GeSiO4 in I41md by DFT-PBEsol => calculated bandgap energy 3.0 eV
nickel diphosphide (NiP2) in Pnnm by DFT-PBE => N(E) within ~0.2 eV of E_F 0.269 states/eV per atom, intraband plasma frequency ω_p (isotropic average) 3.004 eV, orientationally averaged ρλ figure of merit 25.64 10⁻¹⁶ Ω m²
K2HfMoO6 in P4/mmm by PET-OMat-S (machine-learned potential) => cell volume per atom 13 Å3/atom
In3Ga2AlP6 in P3m1 by AM05 => calculated lowest direct band-gap energy E_dir 0.797 eV
Ge3Si3N8 in P-6, -2.25% biaxial strain in the (0001) plane by DFT-PBEsol => electron effective mass m* 0.39 m0
MnCo2 in P-3m1, uniaxial strain ∥ [1-100]: +2%, transverse dimensions constant by DFT-r2SCAN => N(E) within ~0.2 eV of E_F 1.546 states/eV per atom, average electron speed at the Fermi level 2.853 10⁵ m/s
BST50 (BaSrTi2O6) in Fm-3m by PET-OMAD-S (machine-learned potential) (remark: doubtful: the cells may differ in a second way, such as a distortion that only some of them made, so their differences needn't come from the stated change) => cell volume per atom 12 Å3/atom
thiospinel tricobalt tetrasulfide by MACE-MPA-0 (machine-learned potential) => E_form -0.4 eV atom⁻¹ [experiment: formation enthalpy -347.5 kJ/mol (linnaeite, 298 K)]
trigonal selenium, uniaxial strain ∥ [11-20]: -1.5% by HSE06@PBE => calculated lowest direct band-gap energy E_dir 0.994 eV [experiment: unstrained Se (P3221): smallest direct gap 1.95 eV (at an unstated temperature)]
ZrGeSi2O8 in Cmm2 by DFT-PBEsol => harmonic average of the effective mass of holes over crystal directions 1.700 m0
TiO2 in Fd-3m, -2.4% uniaxial strain along [001], other dimensions held by GW (G0W0 from PBE) => calculated bandgap energy 5.5 eV [experiment: unstrained TiO2 (anatase, I41/amd): band gap 3.2 eV (bulk)]
SnSi3 in P-4m2 by GFN1-xTB (tight binding) => cell volume per atom 24 Å3/atom
Cd2ZnSeTe2 in P3m1 by DFT-PBEsol => harmonic average of the effective mass of holes over crystal directions 0.140 m0, modulus of rigidity (Hill average) 17.04 GPa, VRH Young's modulus 45.63 GPa, second-order elastic constant C11 73.51 GPa, second-order elastic constant C12 34.73 GPa
PbSnS2 in R3m by DFT (LDA) => ρ_calc 5.350 g cm⁻³, average nearest-neighbor distance 2.632 Å, unit-cell parameter a 3.763 Å, lattice parameter c 29.62 Å, avg. NN distance at the Sn site (4 neighbors) 2.815 Å [experiment: PbSnS2 (teallite, Pnma): density 6.36 g/cm³]
Rb2PtS2 in Immm, biaxial ε_∥ = +1.5%, (001) plane by PET-OMAD-S (machine-learned potential) => cell volume per atom 26 Å3/atom [experiment: unstrained Rb2PtS2 (Immm): volume 26.33 Å³/atom (diffraction)]
Hg2AsBr in P3m1 by DFT-PBEsol => N(E) within ~0.2 eV of E_F 0.277 states/eV per atom, average electron speed at the Fermi level 6.766 10⁵ m/s
LuTaO4 in P-4m2, at 3 GPa by DFT-PBEsol => unit-cell parameter a 3.514 Å, lattice parameter c 5.189 Å, ρ_calc 10.88 g cm⁻³, average nearest-neighbor distance 2.066 Å, minimum first-shell distance around O 2.011 Å, longest O bond length in the first coordination shell 2.522 Å [experiment: LuTaO4 (phase not stated) at ambient pressure: density 9.75 g/cm³]
PtNi3 in P2/m, 4 GPa by DFT-PBEsol => net magnetic moment μ 0.5 μ_B/atom [experiment: Ni0.75Pt0.25 (alloy) at ambient pressure: saturation moment per atom 0.44 μB]
rock-salt magnesium sulfide in Fm-3m, 5 GPa by PET-OMAD-S (machine-learned potential) => cell volume per atom 16 Å3/atom [experiment: MgS (Fm-3m) at ambient pressure: volume 17.61 Å³/atom (diffraction)]
Au2Sn in P63/mmc by DFT-PBEsol => N(E) within ~0.2 eV of E_F 0.348 states/eV per atom
Na6CdCl8 in Fm-3m by DFT-HSE06 => calculated lowest direct band-gap energy E_dir 5.684 eV
Li2TaNbO6 in R-3, sheared by +4.5% between the [11-20] and [1-100] axes by SevenNet-l3i5+D3(BJ) (machine-learned potential) => elastic strain energy 6.220 meV/atom, τ 4.109 GPa
Pb6SnS7 in R-3m, 1.5 GPa by DFT-PBE (remark: doubtful: the gap is so narrow that the bands may be inverted) => harmonic average of the effective mass of holes over crystal directions 0.107 m0
Ag3AuI4 in P3m1, -0.5% biaxial strain in the (0001) plane by GFN1-xTB (tight binding) (remark: doubtful: it relaxed to a cell whose proportions differ from the given one's by over 8%) => cell volume per atom 33 Å3/atom